DFT results

Within PBEsol, SnGe2SeTe2 (space group P-3m1) is found to have an average volume per atom of 25.7 Å³ per atom.
Within PET-MAD-S 1.6+D3(BJ) (machine-learned potential), TiSnSe4 (space group P3m1) is found to have an elastic modulus C44 of 7.28 GPa and a Poisson's ratio (Voigt–Reuss–Hill average) of 0.267.
ScHfH4 (scandium hafnium hydride) (space group R-3m) was studied in LDA, where its density of electronic states g(E) within roughly 0.2 eV on either side of the Fermi level equals 0.222 states/eV per atom.
ordered MgS0.6Te0.4 (space group R3m) was studied in PBE, where its average volume per atom equals 27.3 Å³ per atom.
Within PBEsol, ordered Sc0.75In0.25N (space group R-3m) ((0001) biaxial strain, ε = -2%) is found to have a lattice strain perpendicular to the (0001) planes of 1.035 %.
CaRh2O4 (calcium rhodium oxide) (space group Fd-3m) (+4.5% strain along [111], no Poisson relaxation) was studied in HSE06@PBE, where its calculated Eg equals 2.74 eV.
Within MACE-MPA-0 (machine-learned potential), ordered Sn0.5Si0.5O2 (space group P2) ((100) biaxial strain, ε = +0.8%) is found to have an average volume per atom of 15.0 Å³ per atom.
Within HSE06@PBE, a sheet of BiSbS3 (remark: doubtful) is found to have an ionization potential of 6.36 eV.
Within LDA, Mo3ReS7Se (space group P3m1) (+2% biaxial strain in the (0001) plane) is found to have a net spin moment of 0.03 μB/atom.
Within PBEsol, PtPdTe4 (platinum palladium telluride) (space group P2/m) ((001) biaxial strain, ε = +1%) is found to have an average volume per atom of 24.4 Å³ per atom.
HfZrTi2Se8 (space group Pmm2) (+2% biaxial strain in the (001) plane) was studied in PBEsol, where its lattice constant a equals 5.274 Å, its lattice parameter b equals 5.276 Å, its unit-cell edge length c equals 10.38 Å, its volumetric mass density equals 5.736 g/cm3, its average nearest-neighbour interatomic distance equals 2.547 Å and its d_min(Se–first shell) equals 2.454 Å.
When Cd0.5Zn0.5S0.5Se0.5 (wurtzite, P63mc) is measured, the band gap is 2.43 eV (film, 300 K, optical transmission). ordered Cd0.5Zn0.5S0.5Se0.5 (space group P3m1) (under 4 GPa pressure) was studied in HSE06@PBE, where its calculated Eg equals 1.59 eV.
Within PBEsol, ordered Cd0.125Mg0.875S0.75Te0.25 (space group P3m1) is found to have a hole effective mass mh* harmonically averaged over directions of 0.454 mₑ.
Hf2TiNiSi8 (hafnium titanium nickel silicide) (space group Pm) ((001) biaxial strain, ε = +1.5%) was studied in PBEsol, where its average volume per atom equals 15.1 Å³ per atom.
Measurements on unstrained BaZrO3 (Pm-3m) find a volume of 14.73 Å³/atom (diffraction). cubic BaZrO3 (space group Pm-3m) ((001) biaxial strain, ε = +3%) was studied in rigid-ion Morse (force field), where its average volume per atom equals 15.5 Å³ per atom.
Within PBEsol, Au5Ni3Sn8 intermetallic (space group P-3m1) is found to have a heat of formation of -0.25 eV per atom.
TaSbS5 (space group I4mm) was studied in PBE, where its average volume per atom equals 34.6 Å³ per atom.
Within PW91, ordered Cs0.5Li1.5S (space group P-3m1) ((0001) biaxial strain, ε = +1%) is found to have a CBM effective mass of 0.44 mₑ.
ordered Mo0.25W0.75Te2 (space group Imm2) (-2.25% [001] uniaxial strain) was studied in r2SCAN, where its hole effective mass mh* harmonically averaged over directions equals 0.536 mₑ.
CdZn5S6 (cadmium zinc sulfide) (space group P3m1) (under 0.5 GPa pressure) was studied in r2SCAN, where its CBM effective mass equals 0.20 mₑ.
ordered Ga0.5Al1.5O3 (space group R3) (+1.5% biaxial strain in (0001), no Poisson relaxation) was studied in MACE-MPA-0 (machine-learned potential), where its energy relative to the unstrained structure equals 7.177 meV atom⁻¹ and its average in-plane stress (tensile positive) equals 8.234 GPa.
K2AgGaF6 (potassium silver gallium fluoride) (space group Fm-3m) (at the lattice parameters of K2AgInF6) was studied in PBEsol, where its average nearest-neighbour interatomic distance equals 2.230 Å.
Cd5ZnS6 (cadmium zinc sulfide) (space group P3m1) ((0001) biaxial strain, ε = +1%) was studied in HSE06, where its calculated minimum direct band gap equals 2.366 eV.
GaAlBi2 (space group P3m1) (-3% uniaxial strain along [0001]) was studied in r2SCAN+D3(BJ), where its calculated Eg equals 0.00 eV.
ordered Hf0.6Zr0.4N (space group R-3m) (+2% [1-100] uniaxial strain) was studied in r2SCAN, where its average volume per atom equals 11.8 Å³ per atom.
A sheet of ordered W0.5Mo0.5Te2 (uniaxial Δa/a0 = +1.5%, with a the shortest lattice vector) was studied in HSE03, where its calculated minimum direct band gap equals 1.320 eV.
Co3Au intermetallic (space group Pm-3m) (+1.5% [111] uniaxial strain) was studied in PBEsol, where its lattice constant a equals 3.658 Å, its volumetric mass density equals 12.69 g/cm3, its average nearest-neighbour interatomic distance equals 2.571 Å, its d_min(Co–first shell) equals 2.571 Å, its maximum first-shell bond length around cobalt equals 2.602 Å and its mean transverse normal strain equals -0.323 %.
When SnO (P4/nmm) is measured, the formation enthalpy is -280.7 kJ/mol (298 K). SnO (space group Pmn21) was studied in PBE+D3(BJ), where its heat of formation equals -1.23 eV per atom.
Measurements on Cu2Te (phase not stated) find an optical gap of 1.04 eV (approximate value, optical). Cu2Te (copper telluride) (space group Imm2) was studied in PBE, where its calculated Eg equals 0.00 eV.
Within PBEsol, ScNbO4 (scandium niobium oxide) (space group Cmmm) (at the lattice parameters of GaNbO4) (remark: without LO-TO splitting) is found to have a maximum zone-center phonon frequency (no LO-TO splitting) of 885 cm⁻¹.
Within PBE+U, HfZr2GeO8 (space group Imm2) is found to have a CBM effective mass of 0.63 mₑ.
ZnAl intermetallic (space group Fd-3m) was studied in r2SCAN (remark: doubtful), where its average volume per atom equals 15.8 Å³ per atom.